compound; space group; case; functional; remark; highest zone-center phonon [cm⁻¹]; measured
ordered Ba0.5Sr0.5ZrO3; Fm-3m, #225; -; DFT-LDA; without LO-TO splitting; 844; -
CuAl3; P4/mmm, #123; -; EAM (force field); without LO-TO splitting; 289; -
tetragonal CsO2; I4/mmm, #139; -3.6% (001) biaxial strain; DFT-LDA; without LO-TO splitting; 1200; unstrained CsO2 (I4/mmm): highest zone-centre phonon 1136 cm⁻¹ (single crystal, Raman)
Ba4Zr3SnO12; P4/mmm; -; DFT (PBEsol); without LO-TO splitting; 719; -
ordered Pd2Ge0.25Si0.75; Pm, #6; -; PET-OMat-S (machine-learned potential); without LO-TO splitting; 390; -
AuCuPdSn; P3m1, #156; -; SevenNet-l3i5 (machine-learned potential); without LO-TO splitting; 225; -
NbGe2; I4/mmm, #139; -; DFT (PBE); without LO-TO splitting; 211; -
HgAs2O6; P-31m, #162; -; PET-OMat-S (machine-learned potential); without LO-TO splitting; 690; -
rock-salt SiC; -; under uniaxial strain of +1.2% in the [111] direction; PET-OMat-S (machine-learned potential); without LO-TO splitting; 401; unstrained SiC (3C (zinc blende), F-43m): highest zone-centre phonon 797.5 cm⁻¹ (292 K, FTIR reflectance)
BiNiO3; R3c, #161; -; SevenNet-l3i5 (machine-learned potential); "doubtful: it relaxed to a cell whose proportions differ from the given one's by over 8%; without LO-TO splitting"; 405; -
HfN; P6_3/mmc, #194; -1% (0001) biaxial strain; DFT (PBE); without LO-TO splitting; 641; -
ZrGeTe; P4/nmm, #129; -; DFT-LDA; without LO-TO splitting; 239; -
hcp Ir; -; -1% (0001) biaxial strain; GFN1-xTB (tight binding); without LO-TO splitting; 108; -
TlBiTe2; R-3m; -; DFT (PBE); without LO-TO splitting; 105; -
RhNiAl2; P4/mmm, #123; -; DFT (PBEsol); without LO-TO splitting; 402; -
Mg5CuO6; P2/m, #10; -; MACE-MPA-0 (machine-learned potential); without LO-TO splitting; 567; -